Cs3Lu2Cl9 (P-3m1, No. 164) by DFT-PBE → calculated E_gap 4.87 eV
BaP2N4 (F-43m, No. 216) by DD-r2SCANH with spin-orbit coupling → calculated E_gap 4.54 eV
VO2F (C2, No. 5) by hybrid DFT (HSE06) → calculated E_gap 3.27 eV
NaCl-type CaTe by hybrid DFT (HSE06) → calculated E_gap 2.33 eV; vs experiment: optical gap 4.1 eV
Cs2PtTe2 (Immm, No. 71) by hybrid DFT (HSE06) → calculated E_gap 1.77 eV
RbTl3InF7 (P1) by hybrid DFT (HSE06) → calculated E_gap 4.96 eV
Rb2P3 (Fmmm) by DD-r2SCANH with spin-orbit coupling → calculated E_gap 2.05 eV
BaCa2Lu2O6 (Cmcm, No. 63) by DFT (r2SCAN) → calculated E_gap 3.64 eV
LiI (R-3, No. 148) by hybrid DFT (HSE06) → calculated E_gap 5.58 eV; vs experiment: LiI (rock salt, Fm-3m): band gap 6.1 eV (mostly low-temperature values)
Ba2SrInO (P4/mmm) by r2SCAN+rVV10 → calculated E_gap 0.00 eV
MgZn2As2 (P-3m1, No. 164) by GW (G₀W₀@r2SCAN) → calculated E_gap 0.89 eV
Be5B12 (P1, No. 1) by r2SCANh → calculated E_gap 0.74 eV
Rb2TlAlF6 (F-43m, No. 216) by DD-r2SCANH with spin-orbit coupling → calculated E_gap 8.94 eV
EuBe3Al2O7 (R3m, No. 160) by DFT (r2SCAN) → calculated E_gap 1.10 eV
PtAu2I4 (I4/m) by r2SCAN+D4 → calculated E_gap 0.93 eV
LiBeP (F-43m, No. 216) by hybrid DFT (HSE06) → calculated E_gap 1.76 eV
MgP2N4 (Pc, No. 7) by hybrid DFT (HSE06) → calculated E_gap 6.25 eV
LiNi2FeO4 (P2/m) by r2SCAN+U → calculated E_gap 1.09 eV
RbAg5Te3 (P4/mmm, No. 123) by hybrid DFT (HSE06) → calculated E_gap 0.00 eV
Ag3Fe2O5 (C2/m, No. 12) by r2SCAN+U → calculated E_gap 0.00 eV
HgTiO3 (R-3, No. 148) by hybrid DFT (HSE06) → calculated E_gap 3.01 eV
K2InAlS4 (I-4, No. 82) by hybrid DFT (HSE06) → calculated E_gap 3.73 eV
Rb2CrO3 (Cmce, No. 64) by r2SCAN+U → calculated E_gap 1.73 eV
Na2AuP (Cmcm, No. 63) by hybrid DFT (HSE06) → calculated E_gap 0.76 eV
PbCdIn2Te4 (C2, No. 5) by hybrid DFT (HSE06) → calculated E_gap 1.10 eV
Ba2Bi2O7 (Imma, No. 74) by DD-r2SCANH with spin-orbit coupling → calculated E_gap 1.96 eV
InSBr (P21/c) by GW (G₀W₀@r2SCAN) → calculated E_gap 3.81 eV
Lu2CdSnO6 (R3) by r2SCANh → calculated E_gap 4.18 eV
Tl2O3 (C2/m) by hybrid DFT (HSE06) → calculated E_gap 0.34 eV; vs experiment: Tl2O3 (avicennite, Ia-3): band gap 1.6 eV
MgSc2SiO6 (P21/c, No. 14) by hybrid DFT (HSE06) → calculated E_gap 6.58 eV
NaYCu2O4 (P4/mmm, No. 123) by hybrid DFT (HSE06) → calculated E_gap 2.47 eV
RaS·8H2O (Amm2, No. 38) by r2SCAN+rVV10 → calculated E_gap 3.96 eV